r²SCAN+rVV10+SOC predicts that rhombohedral NaAsF6 (sodium hexafluoroarsenate) (R-3) has a mean atomic volume of 12 A^3/atom.
Experiment gives W (Im-3m) a volume of 15.85 Å³/atom (diffraction). RPBE gives α-tungsten a mean atomic volume of 16 A^3/atom.
DFT (PBEsol) predicts that ZrTi7N4 (Cm) (-2% biaxial strain in the (001) plane) has a mean atomic volume of 12 A^3/atom.
Experimentally, TiRu (Pm-3m) has a volume of 14.47 Å³/atom (diffraction). r2SCAN meta-GGA gives B2 TiRu (Pm-3m) a mean atomic volume of 14 A^3/atom.
PET-OMat-S (machine-learned potential) predicts that SrMnTiSe4 (Imma) (-3% biaxial strain in the (001) plane) has a mean atomic volume of 26 A^3/atom.
r2SCAN meta-GGA predicts that tetragonal ordered Hf0.8Zr0.2N (I4/mmm) (-1% (001) biaxial strain) has a mean atomic volume of 11 A^3/atom.
DFT-LDA gives monoclinic ordered Sn0.25Si0.75O2 (C2) a mean atomic volume of 14 A^3/atom.
DFT (PBE) predicts that Si2CGe (P-4m2) (-1% biaxial strain in the (001) plane) has a mean atomic volume of 15 A^3/atom.
optB88-vdW predicts that HfZrS3Se (P3m1) (+3.6% biaxial strain in the (0001) plane) has a mean atomic volume of 24 A^3/atom.
When unstrained MgSiO3 (R-3) is measured, the volume is 8.75 Å³/atom (diffraction). DFT (PBEsol) gives akimotoite (MgSiO3) (R-3) (-1.5% biaxial strain in the (0001) plane) a mean atomic volume of 9 A^3/atom.
r2SCAN meta-GGA gives monoclinic Zr4GeSb7 (Pm) (-0.8% (001) biaxial strain) a mean atomic volume of 23 A^3/atom.
rev-vdW-DF2 gives orthorhombic TaNbMo2S8 (Imm2) a mean atomic volume of 19 A^3/atom.
MACE-MPA-0 (machine-learned potential) gives cubic KBaTiBiO6 (F-43m) (at p = 12 GPa) a mean atomic volume of 13 A^3/atom.
CHGNet 0.3.0+D3(BJ) (machine-learned potential) gives CdMg2ZnTe4 (P-42m) (+1% uniaxial strain along [100]) a mean atomic volume of 32 A^3/atom.
rev-vdW-DF2 predicts that Pb3HgTe4 (R3m) has a mean atomic volume of 43 A^3/atom.
MACE-MPA-0 (machine-learned potential) predicts that orthorhombic LaZrNO2 (Pmma) has a mean atomic volume of 15 A^3/atom.
SevenNet-0 (machine-learned potential) gives cubic LaSnRuTiO6 (F-43m) a mean atomic volume of 12 A^3/atom.
DFT (PBE) gives LaAsTe3 (P21/m) a mean atomic volume of 31 A^3/atom.
WC predicts that tetragonal Al2Ir (P4/mmm) has a mean atomic volume of 17 A^3/atom.
DFT-LDA gives ε-InSe (P-6m2) a mean atomic volume of 28 A^3/atom.
When CsI (Pm-3m) is measured, the volume is 47.62 Å³/atom (diffraction). PBEsol+D3(BJ) predicts that CsCl-type cesium iodide (Pm-3m) has a mean atomic volume of 43 A^3/atom.
PBE+D3(BJ) predicts that trigonal LaAlTe3 (P3m1) has a mean atomic volume of 35 A^3/atom.
DFT (PBE) gives Rb2PbSeSO6 (R-3m) a mean atomic volume of 20 A^3/atom.
DFT (PBEsol) gives AuBi (P4/mmm) a mean atomic volume of 23 A^3/atom.
In experiments on ZrRuSi (P-62m), the volume is 15.78 Å³/atom (diffraction). DFT (PBEsol) predicts that hexagonal ZrRuSi (P-62m) has a mean atomic volume of 16 A^3/atom.
DFT-LDA predicts that Ag2Cu2PF (P4mm) (at 10 GPa) has a mean atomic volume of 13 A^3/atom.
DFT (PBEsol) predicts that orthorhombic Fe5Co2Pd2Ni (Amm2) has a mean atomic volume of 12 A^3/atom.
PBE+D3(BJ) predicts that trigonal MoReS2Se2 (P3m1) has a mean atomic volume of 18 A^3/atom.
PET-OMat-S (machine-learned potential) gives monoclinic RuV2NbO8 (Cm) (uniaxially strained by +0.75% along [001]) a mean atomic volume of 13 A^3/atom.
SevenNet-0 (machine-learned potential) predicts that orthorhombic Mg5HgO6 (Cmmm) (at p = 5 GPa) has a mean atomic volume of 11 A^3/atom.
MACE-MPA-0 (machine-learned potential) predicts that Sn3N4 (I-43d) has a mean atomic volume of 15 A^3/atom.
DFT (PBE) gives epsilon-iron monosilicide a mean atomic volume of 11 A^3/atom.